Computed values

According to HSE06@PBE, LiNaClI in P4/mmm, No. 123 has a calculated bandgap energy of 5.25 eV.

According to LDA, MoTiSi$_{2}$ in Pmmm, No. 47 has a calculated bandgap energy of 0.00 eV.

At the PBEsol level, Zn2Sc3AlO8 in R-3m (-1% biaxial strain in the (0001) plane) shows a calculated bandgap energy of 3.32 eV.

According to GW (G₀W₀@PBE), anatase-type SnO2 in I41/amd (-4.5% biaxial strain in the (100) plane, other dimensions held) has a calculated bandgap energy of 4.22 eV. Measurements on unstrained SnO2 (rutile, P42/mnm) find a band gap of 3.7 eV.

According to GW (G₀W₀@PBE), ordered Cd$_{0.25}$Zn$_{0.75}$O in Amm2, No. 38 has a calculated bandgap energy of 0.85 eV. Experiment gives Cd0.25Zn0.75O (alloy, P63mc) a band gap of 2.46 eV (film, near-band-edge luminescence).

At the PBEsol level, TaTi3Si2Ge2 in Pmmm shows a calculated bandgap energy of 0.00 eV.

According to PBEsol, Ag2CO3 in P-1 (on the lattice of Na2CO3) has a calculated bandgap energy of 0.56 eV. In the lab, unstrained Ag2CO3 (monoclinic, P21/m) shows a band gap of 2.5 eV.

At the PBE0 level, ordered Hf$_{0.5}$Ti$_{0.5}$S$_{2}$ in Pc, No. 7 shows a calculated bandgap energy of 1.84 eV.

According to r2SCAN, strontium digallide in P6/mmm, No. 191 (-4.5% uniaxial deformation along [1-100], cell otherwise fixed) has a calculated bandgap energy of 0.00 eV.

According to HSEsol, AlAgCs$_{2}$Br$_{6}$ in Fm-3m, No. 225 has a calculated bandgap energy of 2.27 eV.

According to r2SCAN+D3(BJ)-ATM, calcium chloride in R-3m, No. 166 has a calculated bandgap energy of 5.78 eV. In experiments on CaCl2 (Pnnm), the band gap is 10.5 eV (single crystal, XPS and quantum yield).

According to GFN1-xTB (tight binding), SnSi9C2 in Cm has a calculated bandgap energy of 0.00 eV.

According to PBEsol, MoVS4 in P-6m2 (+2% uniaxial strain along [1-100]) has a calculated bandgap energy of 0.00 eV.

According to rev-vdW-DF2, AlBN2 in P3m1 has a calculated bandgap energy of 1.90 eV.

At the HSE06+D3(BJ)-ATM level, AgLaNb2O7 in I-4m2 (at 2.5 GPa) shows a calculated bandgap energy of 2.17 eV.

According to PBEsol, Al$_{2}$Zr$_{4}$CN in P312, No. 149 has a calculated bandgap energy of 0.00 eV.